Computed values

GGA-PBEsol gives RhCu$_2$Al (space group I4/mmm, tetragonal) a bulk modulus K of 180 GPa.
r2SCAN meta-GGA gives Lu2Mg (space group P63/mmc) (on the lattice of Lu2In) a product of resistivity and electron mean free path along the c direction of 22.62 10⁻¹⁶ Ω m².
HSE06 hybrid DFT predicts that Zr$_2$Al (space group Amm2, orthorhombic) has a mean atomic volume of 21 Å^3/atom.
BEEF-vdW predicts that SrNi2Zn2 (space group Fmmm) has an electronic density of states near the Fermi level (within about 0.4 eV) of 0.531 states/eV per atom and a maximum zone-centre vibrational frequency of the computational cell of 211.0 cm^-1.
r2SCAN+rVV10 gives LiKMoSe4 (space group I-4) (remark: doubtful) an orientationally averaged effective hole mass (harmonic average) of 3.244 m0.
HSE06 hybrid DFT gives Cd$_6$ZnSe$_7$ (space group R3m, rhombohedral) (in the Cd$_6$ZnS$_7$ lattice) a calculated bandgap of 1.8 eV.
r2SCAN meta-GGA predicts that In$_2$B$_5$P$_3$As$_4$ (space group R3m, rhombohedral) (remark: doubtful: this method may have relaxed the cell to another structure than the given one) has an enthalpy of formation of 0.0 eV/atom.
MACE-MPA-0 (machine-learned potential) gives LiAgZnSiSe$_3$Te (space group P1, triclinic) an enthalpy of formation of -0.5 eV/atom.
r2SCAN meta-GGA predicts that chalcopyrite ZnSnAs2 (space group I-42d) (-2.4% uniaxial strain along [001]) has a strain energy of 2.843 meV per atom and a σ (uniaxial, tension positive) of -1.478 GPa.
r2SCAN+D4 gives BaTl2As2 (space group R-3m) (remark: doubtful: it includes the strain energy of another functional's geometry) an enthalpy of formation of -0.5 eV/atom.
In the lab, unstrained La2CuO4 (Cmce) shows a highest zone-centre phonon of 684 cm⁻¹ (10 K, infrared reflectance with Kramers-Kronig analysis). HSE06 hybrid DFT predicts that T′-lanthanum cuprate (space group I4/mmm, tetragonal) (-2.25% (100) biaxial strain) (remark: without LO-TO splitting) has a highest Γ-point phonon frequency of 516 cm^-1.
In the lab, BaTa2O6 (phase not stated) shows a static permittivity of 22 (film). GGA-PBEsol gives BaTa$_2$O$_6$ (barium metatantalate) (space group C2/m, monoclinic) a static dielectric constant of 14.
N12-SX gives ordered Cd$_{0.5}$Zn$_{0.5}$In$_2$O$_4$ (space group R3m, rhombohedral) a calculated minimum direct band gap of 2.138 eV.
GGA-PBEsol predicts that AgCd$_2$GaTe$_4$ (space group I$\bar{4}$2m, tetragonal) (biaxially strained by +1% in the (001) plane, cell otherwise fixed) has a strain energy of 1.872 meV per atom and a mean biaxial stress (tension positive) of 0.917 GPa.
Experiment gives unstrained RuGa2 (Fddd) a band gap of 0.42 eV (thermal gap). PBEsol+DMFT gives RuGa$_2$ (space group Fddd, orthorhombic) (+1.5% (001) biaxial strain) a calculated bandgap of 0.0 eV.
r2SCAN meta-GGA predicts that ZrIn$_3$ (space group I4/mmm, tetragonal) (+1.2% (001) biaxial strain) has a mean atomic volume of 23 Å^3/atom.